Compound & Space group & Case & experimental value & Theory & Remark & Theoretical bandgap energy [eV] \\
\hline
ordered Mg$_{0.75}$Cd$_{0.125}$Zn$_{0.125}$O & P2/m, monoclinic & +1.5% biaxial strain in the (010) plane, other dimensions held & - & HSE06@PBE & - & 4.20 \\
hexagonal K$_{3}$Sb & - & at 4 GPa & K3Sb (α, P63/mmc) at ambient pressure: band gap 1.1 eV & HSE06@PBE & - & 1.37 \\
Si5 Sn7 & P3m1, trigonal & -3% biaxial strain in the (0001) plane, other dimensions held & - & DFT-PBE & - & 0.00 \\
C1 Ti1 & P6$_{3}$mc, hexagonal & - & - & LDA (VWN) & - & 0.00 \\
Al5 In1 N6 & Cm, monoclinic & - & - & rev-vdW-DF2 & - & 2.68 \\
CdS & P63mc & - & CdS (cubic, F-43m): band gap 2.41 eV & PBE0 & - & 2.71 \\
ordered In$_{0.5}$Al$_{1.5}$O$_{3}$ & R3, rhombohedral & - & - & DFT (r2SCAN) & - & 4.48 \\
Sb2 Te3 & - & 2D slab & - & r²SCAN+D4 & - & 0.94 \\
B20 RuGe & - & +1.5% biaxial strain in the (001) plane, other dimensions held & unstrained RuGe (B20 cubic, P213): band gap 0.15 eV (ceramic, electrical resistivity) & DFT-PBE & doubtful: the gap is so narrow that the bands may be crossed or inverted & 0.08 \\
Y2TaAsO8 & Cm & -2% biaxial strain in the (100) plane & - & hybrid DFT (HSE06) & - & 4.49 \\
Mg6 N2 P1 Sb1 & P4/mmm, tetragonal & -3.6% uniaxial strain along [110] & - & HSE06@PBE & - & 1.76 \\
MgZnSe2 & P3m1 & - & - & DFT-PBEsol & - & 1.84 \\
Sn1 Ti1 & P6$_{3}$/mmc, hexagonal & - & - & SCAN & - & 0.00 \\
Al1 Ga2 P3 & I$\bar{4}$m2, tetragonal & at 4 GPa & - & GW (G0W0@PBE) & - & 2.19 \\
TaTi3Zn2Si2 & Fmm2 & - & - & DFT (r2SCAN) & - & 0.00 \\
Al1 As6 Ga3 In2 & P3m1, trigonal & +0.5% biaxial strain in the (0001) plane & - & PBE0 & - & 1.46 \\